First-principles data

TlCuHfSe3 (Cmcm, orthorhombic); r2SCAN+rVV10 (remark: without LO-TO splitting); highest optical phonon frequency at Γ 216 cm-1
Rb2CdGe4 (Imm2, orthorhombic); r2SCAN+rVV10 (remark: without LO-TO splitting); highest optical phonon frequency at Γ 270 cm-1
KHg2ScTe4 (C2/m); DFT-r2SCAN (remark: without LO-TO splitting); highest optical phonon frequency at Γ 214 cm-1
WO3 (P212121, orthorhombic); DFT-r2SCAN (remark: without LO-TO splitting); highest optical phonon frequency at Γ 1005 cm-1
NbO2(ClO2) (C2); r2SCAN+rVV10 (remark: without LO-TO splitting); highest optical phonon frequency at Γ 845 cm-1
RbTiF5 (Pmma, orthorhombic); DFT-r2SCAN (remark: without LO-TO splitting); highest optical phonon frequency at Γ 699 cm-1
CdBeSiO4 (I-4, tetragonal); DFT-r2SCAN (remark: without LO-TO splitting); highest optical phonon frequency at Γ 922 cm-1
NaLiWO4 (Cc, monoclinic); DFT-r2SCAN (remark: without LO-TO splitting); highest optical phonon frequency at Γ 961 cm-1
Cu3NbTeSe3 (R3m, rhombohedral); DFT-r2SCAN (remark: without LO-TO splitting); highest optical phonon frequency at Γ 313 cm-1
SnF2 (Ama2, orthorhombic); DFT-r2SCAN (remark: without LO-TO splitting); highest optical phonon frequency at Γ 387 cm-1
YSeF (Cmcm, orthorhombic); r2SCAN+D4 (remark: without LO-TO splitting); highest optical phonon frequency at Γ 418 cm-1
KCu2TaS4 (P2, monoclinic); r2SCAN+rVV10 (remark: without LO-TO splitting); highest optical phonon frequency at Γ 432 cm-1
YBr4O(ClO2) (Pc); r2SCAN+rVV10 (remark: without LO-TO splitting); highest optical phonon frequency at Γ 792 cm-1
beta-GaSe; r2SCAN+rVV10 (remark: without LO-TO splitting); highest optical phonon frequency at Γ 310 cm-1; vs experiment: highest zone-centre phonon 306.4 cm⁻¹ (hexagonal layered (beta), single crystal, Raman scattering)
Ti2SnO6 (C2/c, monoclinic); DFT-r2SCAN (remark: without LO-TO splitting); highest optical phonon frequency at Γ 808 cm-1
LiSnP (R-3m); DFT-r2SCAN (remark: without LO-TO splitting); highest optical phonon frequency at Γ 323 cm-1
SbI3 (Cc, monoclinic); r2SCAN+rVV10 (remark: without LO-TO splitting); highest optical phonon frequency at Γ 167 cm-1; vs experiment: SbI3 (R-3): highest zone-centre phonon 177 cm⁻¹ (powder, Au mode, dispersed in Nujol, infrared absorption)
elpasolite Cs2KGaF6; DFT-r2SCAN (remark: without LO-TO splitting); highest optical phonon frequency at Γ 523 cm-1
InTiNbN4 (Ima2, orthorhombic); DFT-PBEsol (remark: without LO-TO splitting); highest optical phonon frequency at Γ 801 cm-1
SmVO4 (Ia-3d, cubic); DFT-r2SCAN (remark: without LO-TO splitting); highest optical phonon frequency at Γ 951 cm-1; vs experiment: SmVO4 (I41/amd): highest zone-centre phonon 877 cm⁻¹ (Raman)
KLi(NO3)2 (P-4); DFT-r2SCAN (remark: without LO-TO splitting); highest optical phonon frequency at Γ 1444 cm-1
K4HfTe3Cl2 (C2/m, monoclinic); r2SCAN+rVV10 (remark: without LO-TO splitting); highest optical phonon frequency at Γ 207 cm-1
K2SnF6 (P-3m1, trigonal); DFT-r2SCAN (remark: without LO-TO splitting); highest optical phonon frequency at Γ 573 cm-1
K5Ti3O6F5 (P21, monoclinic); r2SCAN+rVV10 (remark: without LO-TO splitting); highest optical phonon frequency at Γ 899 cm-1